1. Nb₂SbO₇F [Cmmm, orthorhombic]: SCAN+rVV10 electron band mass 0.35 m_e
2. Ir5Pt [Cmmm]: hybrid DFT (HSE06) density of states within about 0.2 eV of the Fermi energy 0.771 states/eV per atom
3. KRuTeO₆(112̄0) surface [P312, trigonal], 5.2 Å film: DFT (PBEsol) (remark: not the ground state; doubtful: the run may have ended in a false, metastable or unconverged electronic or spin state) electron work function 4.38 eV
4. Ti₃CoZn₂(1 1 0) surface [P4/mmm, tetragonal], 8.5 Å film: PBEsol+DMFT largest screened d-shell local moment in the paramagnetic phase 0.832 Bohr magnetons, largest instantaneous d-shell moment m_inst 1.915 Bohr magnetons, quasiparticle mass enhancement factor m*/m_b 1.570
5. CaPS₃ [R3̄, rhombohedral]: r2SCAN+D3(BJ) enthalpy of formation -1.27 eV per atom
6. ordered Hf₀.₅Ti₄.₅Ge₃ [P312, trigonal], neutral hafnium-on-titanium antisite defect (site 1 of 4), 32-atom cell: HSEsol density of states within about 0.4 eV of the Fermi energy 0.438 states/eV per atom
7. Ca₂IrAgC [P4/mmm, tetragonal], platinum at the silver position, 1 in 6: DFT (PBEsol) density of states within about 0.4 eV of the Fermi energy 0.371 states/eV per atom
8. MgAg5Ga6 [C2/m], neutral Ga vacancy (site 2 of 2), 36-atom cell, from the pure elements: DFT (PBEsol) (remark: doubtful) defect formation energy 0.50 eV
9. Mg₂Cd₂HgS₅ [P1, triclinic]: DFT (r2SCAN) calculated max. energy gap near E_F 1.773 eV, calculated gap between the highest occupied and lowest unoccupied levels 1.773 eV
10. Cu2ZnI4 [I-42m], (101) surface, 15.9 Å film: DFT (PBEsol) calculated electronic band gap 1.98 eV; vs expt.: Cu2ZnI4 (I-42m): band gap 3.1 eV (film, optical absorption)
11. V₅MoFe₂ [I4/mmm, tetragonal], chromium at the molybdenum position, 1 in 4: PET-OMat-S (machine-learned potential) substitution energy -0.18 eV
12. YMn₃Al₃GaO₁₂ [R3̄, rhombohedral]: hybrid DFT (HSE06) (remark: not the ground state) Hill-averaged shear modulus G_H 138.4 GPa, Young's modulus (Voigt–Reuss–Hill average) 345.9 GPa, maximum atom-resolved spin moment 3.519 Bohr magnetons, alloy formation enthalpy from the Im3̄ parent compounds YMn₃Al₄O₁₂ and YMn₃Ga₄O₁₂ 3.146 meV atom⁻¹, Hill-averaged Poisson ratio 0.249, isotropic aggregate V_P 8.848 km s⁻¹